Computed values

DFT (PBEsol) predicts that CoNi2Ag3Sn6 in Pm (on the lattice of CoNi2Ag3Al6) has a DOS near E<sub>F</sub> (about ±0.4 eV) of 0.420 states/eV per atom.
Measurements on unstrained ScVO4 (I41/amd) find an optical gap of 3.49 eV (77 K, lowest band of the luminescence excitation spectrum). r2SCAN meta-GGA gives zircon-type ScVO4 in I41/amd (-1.2% uniaxial strain along [001]) a computed E<sub>g</sub> (direct) of 3.034 eV.
OFR2 gives CS<sub>2</sub> in Cmce (at a pressure of 2 GPa) a computed band gap E<sub>g</sub> of 2.79 eV.
r2SCAN meta-GGA gives Cd<sub>3</sub>SbBr<sub>3</sub> in Pm-3m ((111)-plane biaxial strain: -2.4%) a reflectance at 589 nm of 25.90 %, a 589 nm refractive index of 2.842, an extinction coefficient k at 589 nm of 0.763, a 193 nm refractive index of 1.460 and an extinction coefficient k at 193 nm of 1.205.
PET-MAD-S 1.6 (machine-learned potential) predicts that Ba2CdSe2F2 in P-4m2 has a VRH shear modulus G of 25.00 GPa, a VRH Young's modulus of 63.52 GPa, an elastic modulus C<sub>11</sub> of 89.44 GPa, an elastic modulus C<sub>12</sub> of 18.69 GPa, an elastic modulus C<sub>13</sub> of 35.01 GPa and an elastic modulus C<sub>33</sub> of 60.44 GPa.
As measured, C2N4O4S3 (C2/c) has b = 8.436 Å (single crystal, 293 K, single-crystal X-ray diffraction, on the paper's own axes). HSE06+D3 predicts that C<sub>2</sub>N<sub>4</sub>O<sub>4</sub>S<sub>3</sub> in C2/c ((001)-plane biaxial strain: -2%) has a cell parameter a of 14.11 angstrom, a cell parameter along the b axis of 8.284 angstrom, a c-axis length of 8.603 angstrom, a ρ of 2.005 g/cm³, an average nearest-neighbor distance of 1.370 angstrom and a minimum first-shell distance around N of 1.218 angstrom.
r2SCAN meta-GGA predicts that MnPtNi<sub>4</sub> in C2/m has a DOS near E<sub>F</sub> (about ±0.2 eV) of 0.716 states/eV per atom, a spin polarization near the Fermi level of -55.32 % and a largest local magnetic moment (spin contribution) of 3.629 μ_B.
DFT-LDA gives Rb<sub>2</sub>Sc<sub>2</sub>As<sub>2</sub>S in I4/mmm a DOS near E<sub>F</sub> (about ±0.2 eV) of 0.319 states/eV per atom.